First-principles data

compound & symmetry & case & theory & volume [Å³/atom] & lab value \\
\hline
Mg2AgAlS4 & Fmm2, no. 42 & - & PET-MAD-S 1.6 (machine-learned potential) & 22 & - \\
ZrGe & Pnma & - & r2SCAN & 19 & - \\
Zr2Ir2Al3Ga & Cm, no. 8 & (010)-plane biaxial strain: +1% & r2SCAN & 17 & - \\
UIr & P2_1/c, no. 14 & - & PBEsol & 20 & UIr (P21): volume = 20.57 Å³/atom (diffraction) \\